DFT results

PBEsol gives HfSiO₄ (hafnium(IV) silicate) (Imm2) a volume of 23.9 Å³/atom. Experiment gives HfSiO4 (I41/amd) a volume of 10.73 Å³/atom (diffraction). PBE gives FeCo₂NiB₄ (Pm) (P = 16 GPa) a volume of 7.4 Å³/atom. PET-MAD-S 1.6 (machine-learned potential) predicts that PtCu₂ (C2/m) has a volume of 13.0 Å³/atom. PBE gives WC-type niobium(III) nitride ((0001)-plane biaxial strain: -2.4%) a volume of 10.5 Å³/atom. Experimentally, unstrained NbN (P-6m2) has a volume of 10.44 Å³/atom (diffraction). r²SCAN+D3(BJ) predicts that AgAlSSe (R3m) ((0001)-plane biaxial strain: +1.5%) has a volume of 23.4 Å³/atom. PBE gives HfTaN₂ (P6̄m2) a volume of 11.4 Å³/atom. PBEsol predicts that ordered Na₀.₅Li₀.₅S (P3m1) ((0001)-plane biaxial strain: -1.5%) has a volume of 18.5 Å³/atom. r²SCAN+D3(BJ) predicts that TlAlNP (R3m) (P = 3 GPa) has a volume of 16.7 Å³/atom.